[r²SCAN+rVV10] C6H4N2O7 (P21): average volume per atom = 9.2 Å3/atom [measured: volume 9.60 Å³/atom (153 K, diffraction)]
[r²SCAN] Nb-Co-Ir compound NbCo₂Ir (Cmcm, no. 63) (remark: metallic, and in good metals electrons carry most of the heat): ratio of bulk to shear moduli (K/G) = 1.83, longitudinal sound velocity = 5.46 km s⁻¹, transverse wave speed cT = 3.07 km s⁻¹, average sound velocity = 3.42 km s⁻¹, Debye characteristic temperature = 431 K, minimum lattice contribution to the thermal conductivity = 1.2 W/m·K
[r²SCAN] dysprosium ruthenium boride DyRuB₂ (Pnma, no. 62): Dy 5d partial density of states at the Fermi level per eV per Dy atom = 0.42, Ru 4d partial density of states at the Fermi level per eV per Ru atom = 1.30, B 2p partial density of states at the Fermi level per eV per B atom = 0.32
[r²SCAN shifted to the HSE06 gap] potassium platinum indium oxide K₂PtIn₂O₆ (C2/m, no. 12): direct-transition absorption onset at α = 1 × 10⁴ cm⁻¹ = 4.20 eV, calculated blueshift of the absorption onset from the bandgap = 0.42 eV, direct-transition absorption onset at α = 10 × 10⁴ cm⁻¹ = 4.42 eV, direct optical absorption coefficient α at λ = 589 nm = 0.00 per μm, limiting efficiency of a 0.5-micrometre-thick solar cell based on the direct absorption spectrum = 0.0 %
[r²SCAN] SmAuSn (P63mc): imaginary part of the interband dielectric function at 3 eV = 13, imaginary part of the interband dielectric function at 5 eV = 8.6
[r²SCAN] V6Ge5 (Ibam): bulk modulus B0 = 123 GPa
[r²SCAN] palladium lead telluride Pd₃Pb₂Te₂ (Pmmn, no. 59): imaginary part of the interband dielectric function at 0.5 eV = 44, imaginary part of the interband dielectric function at 0.75 eV = 30, imaginary part of the interband dielectric function at 1 eV = 27, imaginary part of the interband dielectric function at 1.25 eV = 16, imaginary part of the interband dielectric function at 1.5 eV = 17, imaginary part of the interband dielectric function at 2 eV = 17
[r²SCAN] rubidium technetium fluoride Rb₂TcF₆ (P3̄m1, no. 164): electron effective mass for density of states calculations = 25 m_e, effective density of states in the conduction band at 300 K = 3.2e+21 cm^-3, spacing of the two lowest conduction bands in the spin channel of the CBM = 0.00 eV, hole effective mass mh* = 32 m_e, effective hole mass for density of states calculations = 27 m_e, Nv at 300 K = 3.5e+21 cm^-3
[r²SCAN] Y5Co2 (C2/c): per-atom electron population of the occupied Y(4d) states = 2.1, centroid of the occupied Y 4d PDOS (EF = 0) = -1.39 eV, per-atom electron population of the occupied Co(3d) states = 8.0, centroid of the occupied Co 3d PDOS (EF = 0) = -1.64 eV
[r²SCAN] SrIn2Sn (P4/mmm): D(EF) with spin-orbit interaction = 0.52 per eV per atom
[r²SCAN] TaCrIr2 (P4/mmm): shortest Cr–Ir distance = 2.73 Å, shortest Ta–Ir distance = 2.73 Å
[HSE06] Ba₂SiSe₃S (P2₁/m, no. 11): calculated minimum direct band gap = 3.38 eV, calculated Eg (with SOC) = 3.32 eV
[r²SCAN] Y4NiIn3 (P4/mmm): average partial charge on yttrium by Bader partitioning = 1.42 e, average partial charge on nickel by Bader partitioning = -1.69 e, average partial charge on indium by Bader partitioning = -1.33 e
[r²SCAN] Hf-Fe-Co compound Hf₄FeCo₃ (I4/mmm, no. 139): E_f = -0.35 eV atom⁻¹
[r²SCAN+rVV10 shifted to the HSE06 gap] C₂₀H₁₆Br₂CuN₈S₂ (P1̄, no. 2): direct-transition absorption onset at α = 1 × 10⁴ cm⁻¹ = 2.88 eV, calculated blueshift of the absorption onset from the bandgap = 0.04 eV, direct-transition absorption onset at α = 10 × 10⁴ cm⁻¹ = 4.12 eV, direct optical absorption coefficient α at λ = 589 nm = 0.00 per μm, limiting efficiency of a 0.5-micrometre-thick solar cell based on the direct absorption spectrum = 3.9 %
[r²SCAN+rVV10 shifted to the HSE06 gap] cesium gallium neptunium bromide Cs₂GaNpBr₆ (C2/m, no. 12): direct-transition absorption onset at α = 1 × 10⁴ cm⁻¹ = 3.58 eV, calculated blueshift of the absorption onset from the bandgap = 0.30 eV, direct-transition absorption onset at α = 10 × 10⁴ cm⁻¹ = 4.59 eV, direct optical absorption coefficient α at λ = 589 nm = 0.00 per μm, limiting efficiency of a 0.5-micrometre-thick solar cell based on the direct absorption spectrum = 0.8 %